First-principles data

Formula & Space group & System & Theory & Calculated energy gap [eV] & expt. \\
\hline
wurtzite InN & P6$_3$mc & +2% equibiaxial strain in (10$\bar{1}$0) & PBE+D3 & 0.0 & unstrained InN (P63mc): band gap = 0.7 eV (approximate) \\
ordered Sn$_{0.5}$Si$_{0.5}$O$_2$ & Cmmm & -3% equibiaxial strain in (001) & r²SCANh & 4.4 & - \\
BN & P$\bar{6}$m2 & +4.5% equibiaxial strain in (0001) & LDA & 3.9 & unstrained BN (P-6m2): optical gap = 6.04 eV (deep-UV cryogenic micro-photoluminescence of the exciton) \\
3R-MoS$_2$ & - & - & HSE06@PBE & 1.3 & - \\
ordered AlTe$_{0.5}$Se$_{0.25}$S$_{0.25}$ & P3m1 & [1$\bar{1}$00] axis strained uniaxially by +2% & LDA & 0.7 & - \\
β-Ag$_2$Te & P2$_1$/c & (010) in-plane biaxial strain of -4.5%, no out-of-plane cell relaxation & r²SCAN & 0.0 & unstrained Ag2Te (P21/c): band gap = 0.06 eV (bulk) \\
Nb$_3$Mn$_3$Al$_2$ & R3m & - & rSCAN & 0.0 & - \\
cubic AlP & - & -1.2% equibiaxial strain in (110) & TPSS & 1.5 & unstrained AlP (F-43m): band gap = 2.45 eV (300 K, indirect) \\
ordered RuGe$_{0.25}$Si$_{0.75}$ & R3 & - & LDA & 0.2 & - \\
ordered Sn$_{0.5}$Si$_{0.125}$Ge$_{0.375}$ & P3m1 & +2.4% shear deformation between [0001] and [11$\bar{2}$0] & PBE & 0.0 & - \\
RbAu$_3$Se$_2$ & P$\bar{3}$m1 & [0001] axis strained uniaxially by +1.5% & HSE06@PBE & 2.3 & - \\
AlB$_3$As$_4$ & P$\bar{4}$3m & - & HSE06 & 1.6 & - \\
ordered Sn$_{0.25}$Si$_{1.75}$C & P3m1 & - & LDA & 0.0 & - \\
ordered CdS$_{0.5}$Se$_{0.5}$ & P4/mmm & [001] axis strained uniaxially by -0.8% & HSEsol & 0.4 & - \\
Pb2AlNbO6 & P4/mmm & +1.5% biaxial strain in the (001) plane & PBE & 0.7 & - \\
AgCu5Pb2 & Amm2 & - & LAK & 0.0 & - \\
AuBr & I41/amd & at 2 GPa & AM05 & 1.4 & - \\
tetragonal Ruddlesden-Popper Sr$_3$Hf$_2$O$_7$ & - & P = 1.5 GPa & HSE06 & 5.2 & - \\
CdMg2ZnS3Se & Cm & +2.4% biaxial strain in the (001) plane, other dimensions held & PBE0@PBE & 3.5 & - \\
Mn$_2$SiO$_4$ & Fd$\bar{3}$m & fixed Co$_2$SiO$_4$ cell & PBEsol & 0.0 & - \\
MgI2 & R-3m & -0.8% biaxial strain in the (0001) plane & vdW-DF & 3.5 & - \\
Ti2PtNiSi2 & Pmn21 & +1.5% biaxial strain in the (010) plane, other dimensions held & PBEsol & 0.0 & - \\
CsRbSnI6 & F-43m & - & LDA & 0.0 & - \\
CdTeMoO$_6$ & - & freestanding sheet, in-plane uniaxial ε = +3%, ⊥ shortest lattice translation, other dimensions kept constant & r²SCAN & 3.6 & - \\
Zr$_2$FeBiTe$_2$ & P$\bar{4}$m2 & +3% equibiaxial strain in (001) & PBEsol & 0.0 & - \\
CaCo$_2$P$_2$ & I4/mmm & - & PBE & 0.0 & - \\
ordered CuS$_{0.5}$Se$_{0.5}$ & R$\bar{3}$m & - & LDA & 0.0 & - \\
La$_4$N$_3$F$_3$ & P2/m & - & HSEsol & 1.9 & - \\
CuInW$_2$O$_8$ & P2 & - & LDA & 0.7 & - \\
ordered LiGaSi$_{0.5}$Ge$_{1.5}$O$_6$ & P1 & - & PBE0 & 5.7 & - \\
Mn$_3$Sn & P6$_3$/mmc & - & LDA & 0.0 & - \\
Sr$_3$TiRuO$_7$ & I4mm & - & PBE & 0.0 & - \\